We ran PBEsol on the (010) face of orthorhombic ordered Sn0.5Si0.5O2 (Cmmm, No. 65) (16.1 Å thick film) and found that its electron affinity is 5.7 eV.
We ran HSE06@PBE on MgCdTe2 (I-42d) and found that its calculated band gap is 2.3 eV.
When the (11-20) surface of Ge2SbAuTe5 (P3m1) (6.3 Å film) is calculated with LDA, the calculated band gap is 0.0 eV.
When the (0001) surface of VGe2 (P6222) (10.9 Å film) is calculated with r2SCAN, the density of states within about 0.2 eV of the Fermi level is 0.572 states/eV per atom, the spin polarisation near the Fermi level is 8.28 % and the largest spin moment on one atom is 1.875 μB.
We ran LDA on the (010) face of orthorhombic Ti2N2O (Cmc21, No. 36) (12.0 Å thick film) and found that its electron affinity is 2.9 eV.
When the (111) face of Ag (7.2 Å thick film) is calculated with SCAN, the work function is 4.5 eV. When it is measured, the work function is 4.46 eV ((111) face).
We ran PBE on tetragonal NbCo2Al (P4/mmm, No. 123) (remark: without LO-TO splitting) and found that its highest zone-center phonon is 336 cm⁻¹.
When the (100) face of orthorhombic ordered AlP0.2As0.8 (Imm2, No. 44) (8.0 Å thick film) is calculated with PET-MAD-S 1.6 (machine-learned potential), the surface energy is 0.9 J/m².
When the (11-20) face of trigonal Al2CS (P3m1, No. 156) (6.9 Å thick film) is calculated with PBEsol, the surface energy is 1.2 J/m².
When the (11-20) face of hexagonal La2Ni2I (P-6m2, No. 187) (4.1 Å thick film) is calculated with LDA, the work function is 3.3 eV.
When rhombohedral ScAlO3 (R3c, No. 161) is calculated with MACE-MPA-0 (machine-learned potential) (remark: without LO-TO splitting), the highest zone-center phonon is 694 cm⁻¹.
We ran PET-OMAD-S (machine-learned potential) on orthorhombic In3AsP2 (Cmc21, No. 36) and found that its formation energy is -0.2 eV per atom.
When NaCl-type TlBr is calculated with PBEsol, the lattice constant a is 6.559 Å, the density is 6.691 g/cm³, the mean distance to the nearest neighbour is 3.280 Å and the shortest distance between two atoms is 3.280 Å. In the lab, TlBr (Fm-3m) shows a = 6.56 Å (film). In the lab, TlBr (Pm-3m) shows a density of 7.56 g/cm³ (300 K).
We ran TPSS on Ge substituting for Al in CoAgAl2 (P4/mmm) (under -2.4% of biaxial strain in the (001) plane (on the ordered crystal's own axes), 25% Ge) and found that its density of states within about 0.4 eV of the Fermi level is 0.404 states/eV per atom, its spin polarisation near the Fermi level is 3.69 %, its net spin moment of the cell is 1.235 μB and its largest spin moment on one atom is 0.593 μB.
We ran LDA on a neutral Y vacancy (V(Y)) in hexagonal Y3SiF5 (P-62m, No. 189) (cell size N_atoms = 27) (remark: doubtful) and found that its net spin moment of the cell is 0.962 μB.
When monoclinic Pt2Ni2GeSi3 (Pm, No. 6) is calculated with optB88-vdW, the density of states within about 0.4 eV of the Fermi level is 0.255 states/eV per atom.